{"formula": "rock-salt tin selenide", "sg": "Fm-3m", "xc": "PBEsol", "lattice constant a [Å]": 5.946, "experiment": "a = 6.02 Å (halite, 298 K)"}
{"formula": "In4Al3GaS3Se5", "sg": "Pm", "xc": "HSE06@PBE", "calculated band gap [eV]": 1.73}
{"formula": "HfTaC2", "sg": "R-3m", "case": "neutral vacant Ta site, 28-site supercell, all Δμ = 0 relative to the elemental phases", "xc": "r2SCAN", "defect formation energy [eV]": 6.09}
{"formula": "cadmium sulfide", "sg": "I-4m2", "case": "neutral vacant Cd site, +2% biaxial (001) strain, 32-atom supercell, Cd-rich conditions", "xc": "MACE-MPA-0 (machine-learned potential)", "defect formation energy [eV]": 2.63}
{"formula": "GdZn", "sg": "Pm-3m", "case": "(110) surface, 5.1 Å film", "xc": "PBE", "remark": "doubtful", "density of states within about 0.2 eV of the Fermi level [states/eV per atom]": 1.619, "spin polarisation near the Fermi level [%]": -18.28}
{"formula": "HfSnS3Se", "sg": "P3m1", "case": "Cl at the S position (site 2 of 3), 1-in-12 replacement", "xc": "r2SCAN+D3(BJ)", "substitution energy [eV]": 0.09}
{"formula": "niobium monosulfide", "sg": "P-6m2", "case": "(11-20) face, 4.9 Å thick layer", "xc": "PBEsol", "surface energy [J/m²]": 1.30}
{"formula": "gold(III) oxide", "sg": "Fdd2", "xc": "PBEsol", "volume [Å³ per atom]": 13.2, "experiment": "volume 12.95 Å³/atom (diffraction)"}
{"formula": "MgZn3S2Se2", "sg": "Fmm2", "xc": "PBEsol0", "remark": "doubtful: it includes the strain energy of another functional's geometry", "energy of mixing from Zn2SSe and Mg2SSe in the P-4m2 structure [meV/atom]": 7.940}
{"formula": "NaLaGa8", "sg": "C2/m", "xc": "PBE", "bulk modulus [GPa]": 52}
{"formula": "Rb3Bi", "sg": "P6_3/mmc", "case": "(0001) face, 5.8 Å thick layer", "xc": "PBE", "surface energy [J/m²]": 0.15}
{"formula": "ZrTiS2Se2", "sg": "P-3m1", "xc": "PBE+D3(BJ)", "lattice constant a [Å]": 3.545, "lattice constant c [Å]": 11.54}
{"formula": "Ge3Si3N8", "sg": "R3", "case": "Ga at the Ge position, 1-in-6 replacement", "xc": "HSE06", "calculated widest gap near the Fermi level [eV]": 4.130, "calculated gap between filled and empty levels [eV]": 0.000, "net spin moment of the cell [μB]": 1, "largest spin moment on one atom [μB]": 0.175}
{"formula": "Ti3CrN4", "sg": "C2/m", "case": "(010) face, 4.4 Å thick layer", "xc": "PBEsol", "surface energy [J/m²]": 2.91}
{"formula": "NiAs-type chromium monotelluride", "sg": "P6_3/mmc", "case": "(10-10) face, 14.0 Å thick layer", "xc": "PBE", "net moment [μB per atom]": 1.85}
{"formula": "AlVTe4", "sg": "P2/m", "case": "sheet, 2 layers", "xc": "LDA", "remark": "doubtful", "work function [eV]": 5.10}